Formula; Space group; Case; Functional; Remark; E_f [eV/atom]; experiment
Na2Mg2SbAs; Pmma, No. 51; -; PET-MAD-S 1.6 (machine-learned potential); -; -0.72; -
chalcostibite CuSbS2; Pnma, No. 62; -; GGA-PBE; -; -0.25; formation enthalpy -127 kJ/mol (at 298 K, by electromotive force measurements)
Mo3S4SeTe; Cm, No. 8; two-dimensional crystal, 1-layer; PBE+D3(BJ); -; -0.73; -
Cs3La3Si2I4; Cc, No. 9; -; GGA-PBE; -; -0.94; -
Ta3W3C5 (tantalum tungsten carbide); Cm, No. 8; -; LDA; doubtful: it includes the strain energy of another functional's geometry; -0.30; -
cubic ScN; -; -; GGA-PBEsol; -; -2.08; formation enthalpy -313.8 kJ/mol (298.15 K)
GeSi2N4; I-42d, No. 122; -; GGA-PBE; -; -0.76; -
Y2AlIn5 intermetallic; I4/mmm, No. 139; -; GGA-PBE; -; -0.40; -
BiSbTe3; C2/m, No. 12; two-dimensional crystal, 1-layer; MACE-MPA-0 (machine-learned potential); doubtful: it includes the strain energy of another functional's geometry; -0.20; -
WReS4 (tungsten rhenium sulfide); Cm, No. 8; two-dimensional crystal, 1-layer; PBE+D3(BJ); -; -0.58; -
Ca2AgSi; Amm2; -; GGA-PBE; -; -0.34; -
Al3GaAs4 (aluminum gallium arsenide); P-43m, No. 215; -; MACE-MPA-0 (machine-learned potential); -; -0.46; -
Sb3GaSe3STe2; Cm, No. 8; -; SevenNet-0 (machine-learned potential); doubtful: it includes the strain energy of another functional's geometry; -0.24; -
Cd2YBiO4Br2; Pm, No. 6; -; MACE-MPA-0 (machine-learned potential); -; -1.78; -
Mg2Zn2Cd2SSe5; P3m1, No. 156; -; GGA-PBE; -; -0.84; -
Ga2AsI; Cm, No. 8; -; PET-OMat-S (machine-learned potential); doubtful: it includes the strain energy of another functional's geometry; -0.19; -